DFT results

[PBEsol] ZnCdGeSiO6 (R3), +1% [0001] uniaxial strain: theoretical electronic band gap = 2.39 eV
[PBE] GeSb2S4 (I-4m2), at 3 GPa: theoretical electronic band gap = 0.00 eV
[HSE06@PBE] WMoS2Te2 (Cm): theoretical electronic band gap = 1.31 eV
[LDA] InScSTe2, two-dimensional (2D) nanosheet, strained -1% along both in-plane axes (remark: doubtful: the gap is so narrow that the bands may be crossed or inverted): theoretical electronic band gap = 0.10 eV
[PBE0@PBE] high quartz (silicon(IV) oxide): theoretical electronic band gap = 8.21 eV; vs measured: SiO2 (phase not stated): band gap = 9.0 eV (indirect)
[HSE06] Pb3ZrNb2O9 (Cmmm): theoretical electronic band gap = 0.00 eV
[rSCAN] wurtzite InSb (P63mc), +1.2% biaxial strain in the (11-20) plane: theoretical electronic band gap = 0.00 eV; vs measured: unstrained InSb (zinc blende, F-43m): band gap = 0.24 eV
[PBEsol] 27R-carborundum, +2.4% biaxial strain parallel to (0001), zero out-of-plane strain: theoretical electronic band gap = 1.79 eV; vs measured: unstrained SiC (3C): band gap = 2.3 eV (indirect; same value listed for 0 K and room temperature)
[HSE06] Y2CdSe4 (P3m1), at 1.5 GPa: theoretical electronic band gap = 0.90 eV
[GW (G0W0@LDA)] cinnabar-type mercury(II) telluride: theoretical electronic band gap = 0.63 eV; vs measured: HgTe (F-43m): band gap = 0 eV (a semimetal, at an unstated temperature)
[r2SCAN] CdSiBi2 (P3m1): theoretical electronic band gap = 0.00 eV
[HSE06@PBE] InAlN2 (P3m1), +1% uniaxial strain along [0001]: theoretical electronic band gap = 1.82 eV; vs measured: Al0.5In0.5N (alloy, wurtzite, P63mc): optical gap = 2.56 eV (film, sputtered on sapphire, degenerate n-type 10^20-10^21 cm-3, Burstein-Moss shifted)
[revPBE+D3(BJ)] SrFCl (P4/nmm): theoretical electronic band gap = 6.34 eV
[PW91] Si2GeSn (Pmm2): theoretical electronic band gap = 0.00 eV
[PBE] ordered Hf0.6Zr0.4C (R-3m), +1% [0001] uniaxial strain: theoretical electronic band gap = 0.00 eV
[PBE] Sr2LaTaAs4 (C2/m), +1% uniaxial strain along [010], other dimensions held: theoretical electronic band gap = 0.00 eV
[r2SCAN] CoTaSi2 (Pmmm): theoretical electronic band gap = 0.00 eV
[HSE06] SrTiN2 (P4/nmm), at 5 GPa: theoretical electronic band gap = 1.81 eV; vs measured: SrTiN2 (P4/nmm) at ambient pressure: band gap = 1.63 eV (polycrystal, optical absorption edge)
[PBEsol] KNaNiF4 (I4mm), +1% [110] uniaxial strain: theoretical electronic band gap = 0.51 eV
[GW (G0W0@PBE)] zinc metasilicate ilmenite: theoretical electronic band gap = 6.13 eV
[LDA (VWN)] Li2AuCl3 (P-3m1): theoretical electronic band gap = 1.31 eV
[PBEsol] RuSn2 (I4/mcm), at 10 GPa: theoretical electronic band gap = 0.00 eV
[PBEsol] cubic perovskite caesium lead fluoride: theoretical electronic band gap = 2.62 eV
[r2SCAN] ordered Ta0.5Nb0.5C (C2/m), -0.8% [001] uniaxial strain: theoretical electronic band gap = 0.00 eV
[PBE] ilmenite TiFeO3, +2.4% biaxial strain parallel to (0001), zero out-of-plane strain: theoretical electronic band gap = 0.00 eV
[r2SCAN] ReMn2Si (Fm-3m): theoretical electronic band gap = 0.00 eV
[PBE] In2PbP2 (Cmcm), -1.6% [100] uniaxial strain: theoretical electronic band gap = 0.00 eV
[PBE+D3(BJ)] hafnium(IV) telluride (HfTe2) (P-3m1), +3.6% biaxial strain parallel to (0001), zero out-of-plane strain: theoretical electronic band gap = 0.00 eV
[PBEsol] HCoSe2 (Cmcm), at 10 GPa: theoretical electronic band gap = 0.00 eV
[rSCAN] elpasolite Cs2NaBiF6 (Fm-3m): theoretical electronic band gap = 5.48 eV
[LDA] RuRh (Pm-3m): theoretical electronic band gap = 0.00 eV
[RPBE] TaWGe2 (R-3m): theoretical electronic band gap = 0.00 eV